DFT results

With r2SCAN, we obtain for Pt5NiGe3 (Amm2) (under 6 GPa) a longest distance from Ge to its first shell of neighbours of 2.922 Å and a change in volume of -2.928 %.
With r²SCAN+D3(BJ), we obtain for Sc4S2TeSeCl4 (Cm) a hole mass (harmonic mean over directions) of 0.671 m_e.
Calculations on Mg2LuSbO6 (C2/m) with PBEsol yield a median energy of the optical transitions of 8.848 eV.
With r2SCAN, we obtain for Si3Ge6C (R3m) a density of states within about 0.2 eV of the Fermi level of 0.059 states/eV per atom.
Calculations on RbCr5S8 (C2/m) (+1.5% isotropic strain within the (001) plane) with PBEsol+SOC yield a largest spin moment on one atom of 2.934 μB and a largest orbital moment on one atom, in size of 0.022 μB.
With LDA+U, we obtain for VGeO4 (Pmmn) (remark: doubtful: it includes the strain energy of another functional's geometry) an energy relative to the I41md order of -0.394 meV/atom.
Calculations on Zr3Ir2PdAl3 (P-62m) with PET-OMat-S (machine-learned potential) yield an elastic constant C44 of 91.20 GPa, a Poisson's ratio (Hill average) of 0.346, a longitudinal speed of sound in a polycrystal of 4.917 km/s, a transverse speed of sound in a polycrystal of 2.388 km/s and an elastic Debye temperature of 306.9 K.
With TM, we obtain for Pb4Ge7C5 (Pm) a density of states within about 0.4 eV of the Fermi level of 0.284 states/eV per atom.
With HSE06+D3(BJ), we obtain for C50H56F4N4O2 (P-1) (remark: doubtful: the cell isn't fully relaxed) a mean electron mass of 1.95 electron masses.
Calculations on CsGa5S8 (C2/m) with r2SCAN yield a volume of 23.4 Å³ per atom.
With HSE06, we obtain for Mg4RuCu3 (P4/mmm) (remark: without LO-TO splitting) a top optical phonon of 301 cm⁻¹.
Calculations on BaCaTi2O6 (Pmm2) (+2.4% biaxial (100) strain at constant perpendicular cell length) with GW (G₀W₀@r²SCAN) yield a calculated band gap of 4.32 eV.
With AM05, we obtain for Ta8Si (I4/mmm) (remark: doubtful: it includes the strain energy of another functional's geometry) an energy of formation of -0.09 eV per atom.
Calculations on CdGe2 (R-3m) (on the lattice of MgGe2) with PBEsol yield an elastic Debye temperature of 215.9 K.
Calculations on K2CN2 (C2/m) with HSE06 yield a mean electron mass of 0.69 electron masses.
Calculations on Ir2SnPb7 (Cm) (+1.5% biaxial (001) strain at constant perpendicular cell length) with r2SCAN yield a calculated band gap of 0.00 eV.
Calculations on BaZnSb2 (P4/nmm) with PBEsol yield a lowest optical phonon at the zone centre (negative if imaginary) of -131.2 cm⁻¹.
With HSE06, we obtain for Ti2CoNiSi2 (R3m) (+3% biaxial (0001) strain at constant perpendicular cell length) (remark: doubtful: the average over energy may be far from the value at the Fermi level itself, and can even change the other way) a density of states within about 0.2 eV of the Fermi level of 0.551 states/eV per atom.
With PBEsol, we obtain for ordered Al0.5Ga0.5N (P-3m1) a calculated band gap of 1.66 eV.
With PBEsol, we obtain for TiPt2Al4 (R-3m) (-1.5% isotropic strain within the (11-20) plane) a density of states within about 0.2 eV of the Fermi level of 0.586 states/eV per atom, a spin polarisation near the Fermi level of 51.48 %, a largest spin moment on one atom of 0.458 μB, an energy relative to the unstrained cell of 6.141 meV/atom and a mean in-plane stress, positive in tension of -4.235 GPa.
Calculations on Fe7Al (I4/mmm) with MEAM (force field) yield a shear modulus (Hill average) of 81.41 GPa, a Young's modulus (Hill average) of 208.8 GPa, an elastic constant C11 of 284.6 GPa, an elastic constant C12 of 63.69 GPa, an elastic constant C13 of 129.1 GPa and an elastic constant C33 of 225.9 GPa.
With PBEsol, we obtain for HfVO4 (P4/nmm) a net moment of 0.17 μB per atom.
Calculations on MgCu2SnTe4 (I-42m) with r2SCAN yield an elastic constant C13 of 39.27 GPa, an elastic constant C33 of 67.00 GPa, an elastic constant C44 of 26.19 GPa, a Poisson's ratio (Hill average) of 0.318, a longitudinal speed of sound in a polycrystal of 3.701 km/s and a transverse speed of sound in a polycrystal of 1.911 km/s.
Calculations on FeN3O3Br (P63mc) (under 2 GPa) with LDA yield a volume of 14.4 Å³ per atom.
With r2SCAN, we obtain for Zr2Ni2Cu (C2/c) a mean distance from the Ni site to its 10 nearest neighbours of 2.642 Å.
Calculations on Sr2RuCuZn6 (C2/m) (+3% biaxial (001) strain at constant perpendicular cell length) with r2SCAN yield a mean distance to the nearest neighbour of 2.598 Å, a shortest distance from Sr to its first shell of neighbours of 3.375 Å and a longest distance from Sr to its first shell of neighbours of 4.343 Å.
With r2SCAN, we obtain for Y4SnPTe2 (Imma) an elastic Debye temperature of 298.5 K.
Calculations on Y5NiS4 (I4/m) with PBEsol+DMFT yield a calculated band gap of 0.00 eV.
Calculations on ScRuNiGe2 (I-4m2) with SevenNet-0 (machine-learned potential) (remark: without LO-TO splitting) yield a top optical phonon of 276 cm⁻¹.
With TASK, we obtain for Ga2Al2NP3 (Cm) (+2% biaxial (100) strain at constant perpendicular cell length) a hole mass (harmonic mean over directions) of 0.304 m_e.
Calculations on SrCaN4 (C2) with HSE06 yield a density of states within about 0.2 eV of the Fermi level of 0.368 states/eV per atom.
With PET-MAD-S 1.6 (machine-learned potential), we obtain for β-MoB (Cmcm) (uniaxial strain ε = +0.8% along [010]) a volume of 10.4 Å³ per atom. Experiment gives unstrained MoB (I41/amd) a volume of 10.23 Å³/atom (diffraction).